Simulation summary

Formula  Space group  Case  Method  Result  lab value
Nb<sub>4</sub>ZnSnC<sub>2</sub>  #187  Li<sub>Zn</sub>, substituted fraction x = 1/4  DFT-r2SCAN  cell length a 3.197 Å; c 13.82 Å; average distance from the impurity site to the 12 nearest atoms 3.049 Å; volumetric strain based on volume per atom 0.559 %  -
MnFe5Co2  Cmm2  -  DFT-PBEsol  cell length a 2.771 Å; lattice constant b 3.942 Å; c 15.83 Å; calculated density 8.683 g cm⁻³; average nearest-neighbor distance ⟨d<sub>NN</sub>⟩ 2.406 Å; shortest interatomic contact 2.399 Å  -
Ca<sub>6</sub>AuAg  #139  -  DFT-r2SCAN  cell length a 5.267 Å; c 19.06 Å; calculated density 3.425 g cm⁻³; average nearest-neighbor distance ⟨d<sub>NN</sub>⟩ 3.299 Å; shortest interatomic contact 3.157 Å  -
Y4SiAs2Se  I-4m2  P substituting for As (site 2 of 2), 1 in 8  DFT-r2SCAN  cell length a 5.808 Å; c 11.63 Å; average distance from the impurity site to the 6 nearest atoms 2.860 Å; volumetric strain based on volume per atom -0.454 %  -
Zr<sub>5</sub>Ga<sub>4</sub>  #193  Pb<sub>Ga</sub> (8-fold site), substituted fraction x = 1/16  DFT-r2SCAN  cell length a 8.423 Å; c 5.764 Å; average distance from the impurity site to the 8 nearest atoms 2.883 Å; volumetric strain based on volume per atom 1.291 %  -
CaAl<sub>2</sub>O<sub>4</sub>  #11  Rh<sub>Al</sub> (site 2 of 2), substituted fraction x = 1/8  DFT-r2SCAN  cell length a 5.600 Å; lattice constant b 3.809 Å; c 7.080 Å; average distance from the impurity site to the 6 nearest atoms 2.012 Å; volumetric strain based on volume per atom 2.373 %  -
CuHg<sub>2</sub>GaTe<sub>4</sub>  #82  -  DFT-r2SCAN  cell length a 6.324 Å; c 12.44 Å  -
Ge<sub>2</sub>S<sub>3</sub>Se  #8  -  r2SCAN+D3(BJ)  cell length a 10.79 Å; lattice constant b 5.919 Å; c 6.009 Å  -
Ga<sub>5</sub>Al<sub>3</sub>As<sub>7</sub>Sb  #6  Be<sub>Al</sub> (site 1 of 3), substituted fraction x = 1/6  DFT-r2SCAN  cell length a 7.008 Å; lattice constant b 3.996 Å; c 13.39 Å; average distance from the impurity site to the 4 nearest atoms 2.307 Å; volumetric strain based on volume per atom -1.800 %  -
Ti5TaIn4  P4/mmm  -  DFT-r2SCAN  cell length a 2.978 Å; c 21.22 Å  -
TiRh<sub>3</sub>In<sub>2</sub>  #123  Ta<sub>Ti</sub>, substituted fraction x = 1/4  DFT-r2SCAN  cell length a 3.099 Å; c 10.11 Å; average distance from the impurity site to the 8 nearest atoms 2.647 Å; volumetric strain based on volume per atom 1.073 %  -
Pb<sub>4</sub>SnSe<sub>5</sub>  #166  Sb<sub>Sn</sub>, substituted fraction x = 1/4  DFT-r2SCAN  cell length a 4.350 Å; average distance from the impurity site to the 6 nearest atoms 2.941 Å; volumetric strain based on volume per atom -0.092 %  -
WMoS<sub>4</sub>  #160  Al<sub>Mo</sub> (site 2 of 2), 16.7% Al substitution  r2SCAN+D3(BJ)  cell length a 3.188 Å; c 73.45 Å; average distance from the impurity site to the 6 nearest atoms 2.426 Å; volumetric strain based on volume per atom 0.298 %  -
RbAuS<sub>2</sub>O<sub>8</sub>  #2  -  DFT-HSE06  cell length a 4.273 Å; lattice constant b 5.218 Å; c 8.942 Å  a = 4.236, b = 4.975, c = 8.89 Å (single crystal, single-crystal diffraction, on the paper's own axes)
In<sub>3</sub>GaAl<sub>4</sub>As<sub>8</sub>  #8  Pb<sub>In</sub> (site 3 of 3), substituted fraction x = 1/6  DFT-r2SCAN  cell length a 27.15 Å; lattice constant b 4.127 Å; c 7.202 Å; average distance from the impurity site to the 4 nearest atoms 2.758 Å; volumetric strain based on volume per atom 1.283 %  -
LaCo2  Fd-3m  -  DFT-PBEsol  cell length a 7.140 Å  a = 7.449 Å